1. AlAuSe₂ [P-3m1, no. 164]: PBEsol atomic volume 19.6 Å³/atom
2. AlGaP₂ [P-4m2, no. 115]: GFN1-xTB (tight binding) atomic volume 21.9 Å³/atom
3. In8P5As3 [Pm]: PBE+D3(BJ) E_f -0.18 eV/atom
4. HgCdSSe [R3m, no. 160]: PW91 computed Eg 0.00 eV
5. BeLiAs [P4/nmm, no. 129], +0.75% (110) biaxial strain: r2SCAN+D3(BJ) (remark: doubtful: the cell isn't fully relaxed) elastic strain energy 0.470 meV per atom, average in-plane stress (tensile positive) 0.729 GPa
6. RuCo2Cu [Imm2]: PBEsol largest Co–ligand distance in the first coordination shell 2.548 Å
7. CsRbAg2F6 [I422]: PBEsol density of states N(E) averaged over approximately EF ± 0.4 eV 0.254 states/eV per atom
8. rock-salt RbF [Fm-3m], -3% biaxial strain in the (110) plane, other dimensions held: PBEsol computed min. direct gap 5.669 eV [observed: unstrained RbF (Fm-3m): optical gap 9.5 eV (lowest absorption peak)]
9. MnFeCo3Pd3 [Pmmm]: LDA computed Eg 0.00 eV
10. PbSi₄C₃Ge₂ [I-4m2, no. 119]: GFN1-xTB (tight binding) bulk elastic modulus 123 GPa
11. W₄Se₇Te [P3m1, no. 156]: PBE+D3(BJ) hole effective mass (harmonic mean over directions) 1.189 mₑ
12. Pt₆Zr₅Hf₅ [Amm2, no. 38], +1% (001) biaxial strain: r2SCAN largest Zr–ligand distance in the first coordination shell 3.459 Å, out-of-plane strain normal to (001) -0.913 %
13. Tl2PbSnIBr5 [Pmmm]: PBEsol electron effective mass m* 0.11 mₑ
14. low cristobalite (silica): PBEsol lattice parameter a 5.046 Å, cell parameter along the c axis 7.035 Å, crystallographic density Dx 2.228 g/cm^3, mean NN distance 1.620 Å, d_min(Si–first shell) 1.620 Å, largest Si–ligand distance in the first coordination shell 1.620 Å [observed: a = 4.978, c = 6.948 Å (α-cristobalite), density 2.3 g/cm³ (cristobalite, listed as specific gravity)]
15. Al₂Cu₂SbPCl₂ [C2, no. 5], -0.8% (100) biaxial strain: PET-OMat-S (machine-learned potential) elastic strain energy 0.727 meV per atom, average in-plane stress (tensile positive) -0.582 GPa
16. ZnCdO₂ [Cm, no. 8], uniaxial [010] strain of -0.5%: PBE atomic volume 14.4 Å³/atom